formula, space group, lab value, method, cell volume per atom [Å³ per atom]
Cs4Sn2Te7, C2/c, -, r2SCAN+rVV10, 46
CaFe4Sb12, Im-3, -, r²SCAN, 23
LiPt2Zn, I4/mmm, -, r²SCAN, 14
BaOsCl6, R-3m, -, r2SCAN+rVV10, 25
PaRuSn, Pnma, -, GGA-PBEsol, 21
Rb2InAlF6, Fm-3m, -, r2SCAN+rVV10, 17
Rh2CoGa, P4/mmm, -, r²SCAN, 13
TiPN3, C2/c, -, r²SCAN, 10
K4HgP2, R-3m, volume 35.78 Å³/atom (diffraction), r2SCAN+rVV10, 35
(NO2)H3F4, R3, -, rev-vdW-DF2, 13
Sc2PCl2, P-3m1, -, rev-vdW-DF2, 21
lithium hexafluorogallate, C2/m, "Li3GaF6 (C2/c): volume 10.22 Å³/atom (293 K, diffraction)", GGA-PBEsol, 10
bismuth telluride iodide, P3m1, -, r2SCAN+D4, 39
Zn3NbN4, P-43m, -, r²SCAN, 12
LaTaF8, P-42m, -, r²SCAN, 12
Ba2Hg2InSn, P-6m2, -, GGA-PBEsol, 32